Crystal	Space group	System	Functional	Remark	ΔEf [eV atom⁻¹]	experiment
Ba4Ca4ZnCd3	Cm	-	PET-OMAD-S (machine-learned potential)	-	-0.17	-
TaTi2Ge2	P4/mbm, No. 127	-	SCAN+rVV10	doubtful: it includes the strain energy of another functional's geometry	-0.70	-
GaAl4N5	I-4	-	LDA	doubtful: it includes the strain energy of another functional's geometry	-1.57	-
Co4YMg	F-43m, No. 216	-	SevenNet-l3i5 (machine-learned potential)	-	-0.16	-
Ge3Si11	Cm, No. 8	-	r²SCAN	-	0.01	-
BiCaO3	R3, No. 146	-	HSE06	-	-1.82	-
Mo12NiPtGa2	Fm-3	-	r²SCAN	-	-0.10	-
Ba3MnN3	P63/m	-	GGA-PBEsol	-	-0.79	-
SnNaF2Br	P21/m, No. 11	-	HSE06	doubtful: it includes the strain energy of another functional's geometry	-2.09	-
ordered Rb3Ta0.5Nb0.5Se3Te	Cm, No. 8	-	LDA	doubtful: it includes the strain energy of another functional's geometry	-1.07	-
InAg3Ba	I4mm, No. 107	-	HSE06	doubtful: it includes the strain energy of another functional's geometry	-0.23	-
Nb2Te	P4/nmm, No. 129	sheet, 1 layer	rev-vdW-DF2	doubtful: it includes the strain energy of another functional's geometry	-0.16	-
Mn2PbO6	P-31m, No. 162	-	GGA-PBEsol	not the ground state	-1.49	-
InPt2Ba	P63/mmc, No. 194	-	GGA-PBEsol	-	-0.63	-
BiCu2Ba2S5	C2/m, No. 12	-	HSE06	doubtful: it includes the strain energy of another functional's geometry	-1.11	-
Ta2Te2Se	C2/m, No. 12	sheet, 1 layer	rVV10	-	-0.29	-
ordered Y2Ni4Al0.5Ga0.5Ge3	I-42m, No. 121	-	r²SCAN	-	-0.73	-
C14 Laves phase ScTc2	P63/mmc	-	LDA	doubtful: it includes the strain energy of another functional's geometry	-0.28	-
calcium orthovanadate	R-3m, No. 166	-	HSE06	-	-2.95	Ca3V2O8 (R3c): formation enthalpy -3.01 eV/atom (298 K, thermochemical tables)
Bi6Se4S2Te3	Cm, No. 8	-	PET-OMat-S+D3(BJ) (machine-learned potential)	-	-0.32	-
ordered Zn0.3Cd0.1Hg0.6S0.4Te0.6	Pm, No. 6	-	PET-OMat-S+D3(BJ) (machine-learned potential)	-	-0.25	-
Ta2Sc4B3C	P1, No. 1	-	MS-B86bl	doubtful: it includes the strain energy of another functional's geometry	-0.30	-
cesium lead iodide dibromide	Pmn21, No. 31	-	HSE06	-	-1.37	-
ordered Ba0.5Sr0.25Ca0.25Te	P2/m, No. 10	-	r²SCAN	-	-2.03	-